Simulation summary

crystal & space group & method & remark & result & experiment \\
\hline
CoAg$_{2}$ & #225 & optB86b-vdW & doubtful: it includes the strain energy of another functional's geometry & formation energy 0.76 eV atom⁻¹ & - \\
Ba2CoWO6 & Fm-3m & PBE & - & average DOS within approximately ±0.2 eV of the Fermi level 0.471 states/eV per atom; degree of spin polarisation around E$_{F}$ -100 %; largest local spin magnetic moment μ$_{spin}$ 2.685 Bohr magnetons & ordered moment = 2 μB (cubic double perovskite, rock-salt ordered, powder, for Co, 2 K, neutron diffraction) \\